When HgSnS [Cmcm, #63] (P = 2 GPa) is calculated with MS-B86bl, the density of states within about 0.2 eV of the Fermi level is 0.113 states/eV per atom. When C28H26N4S4 (P-1) at ambient pressure is measured, the volume is 10.55 Å³/atom (133 K, diffraction). When C28H26N4S4 [P-1, #2] (P = 4.5 GPa) is calculated with HSE06+D3(BJ) (remark: doubtful: the cell isn't fully relaxed), the volume is 8 Å³ per atom.